KDy2Cl7 (P21/c): theory against experiment

### Volume
| source | value | notes |
|---|---|---|
| r²SCAN+rVV10 | 26.61 Å³/atom | calculated |
| lab | 27.66 Å³/atom | diffraction |